HSE06 predicts that BiK2Cs (space group Fm-3m) has a computed minimum direct band gap of 1.07 eV. r2SCAN+rVV10 predicts that ZrLuTlS6 (space group Pmmm) has a density of 5.44 g/cm³, an E_hull (compound itself excluded from the hull) of 42 meV/atom and a crystal binding energy relative to isolated atoms of 4.84 eV atom⁻¹. r2SCAN gives NaTcO4 (space group I-42m) a net magnetization of 0.00 μ_B/atom. PBE predicts that cesium iodide (CsI) (space group Amm2) has a volume per atom of 234.2 Å3/atom. In experiments on CsI (Pm-3m), the volume is 47.62 Å³/atom (diffraction).